Simulation summary

tetragonal V5Mo4Mn (No. 123); r²SCAN; absorption of a small sphere in water (400 to 700 nm) 10 μm²/μm³; absorption of a small sphere in water (700 to 1350 nm) 3.9 μm²/μm³
monoclinic Mg2Zn2Ga3 (No. 12); r²SCAN; reflectance (450 nm) 81 %; reflectance (550 nm) 80 %; reflectance (633 nm) 79 %; reflectance (650 nm) 79 %
tetragonal CrMn4Co3 (No. 123); r²SCAN; formation energy -0.13 eV/atom
half-Heusler LuAuSn; r²SCAN; energy above hull 0.0 meV/atom; cohesive energy 4.55 eV/atom; density 11.32 g/cm³; formation energy with spin-orbit coupling -0.914 eV/atom
PrAu2In4 (Pnma); r²SCAN; volume 23.2 Å³/atom; vs observed: volume = 22.42 Å³/atom (293 K, diffraction)
orthorhombic LaFeSb2 (No. 51); r²SCAN; states at Fermi level with spin-orbit coupling 0.41 per eV per atom
Y6MgAl3 (P21/m); r²SCAN (remark: metallic, and in good metals electrons carry most of the heat); bulk over shear modulus 2.13; longitudinal sound speed 4.52 km/s; transverse sound speed 2.43 km/s; mean sound speed 2.71 km/s; Debye temperature 272 K; minimum lattice thermal conductivity 0.59 W/(m K)
monoclinic Y2CuZn2 (No. 12); r²SCAN; absorption of a small sphere in water (400 to 700 nm) 26 μm²/μm³; absorption of a small sphere in water (700 to 1350 nm) 5.2 μm²/μm³
monoclinic TiTeSe (No. 11); r²SCAN+rVV10; mean interband ε2 from 800 to 2500 nm 22
triclinic K4NiP2S8 (No. 2); r²SCAN+rVV10; volume 25.0 Å³/atom
orthorhombic La2CuScSe5 (No. 36); r²SCAN; formation energy -1.90 eV/atom
orthorhombic Ba3WP4 (No. 61); r²SCAN+rVV10; electron mass (along a) 0.97 m_e; electron mass (along b) 2.7 m_e; electron mass (along c) 3.1 m_e
monoclinic SrGdF5 (No. 15); r²SCAN; volume 14.0 Å³/atom
orthorhombic ScAu2In2 (No. 59); r²SCAN; states at the Fermi level per eV per atom of its element (Sc 3d) 0.55; states at the Fermi level per eV per atom of its element (Au 5d) 0.050; states at the Fermi level per eV per atom of its element (In 5s) 0.046; states at the Fermi level per eV per atom of its element (In 5p) 0.20
CaMnTe2 (P-3m1); r²SCAN+rVV10; electron mass (in the ab plane) 0.40 m_e; electron mass (along c) 1.2 m_e
monoclinic Sc4GaAsTe2 (No. 10); r²SCAN; electrons per atom (filled shells, As 4s) 1.6; band centre from the Fermi level (filled shells, As 4s) -11.15 eV; electrons per atom (filled shells, As 4p) 4.1; band centre from the Fermi level (filled shells, As 4p) -3.02 eV; electrons per atom (filled shells, Te 5s) 1.7; band centre from the Fermi level (filled shells, Te 5s) -12.10 eV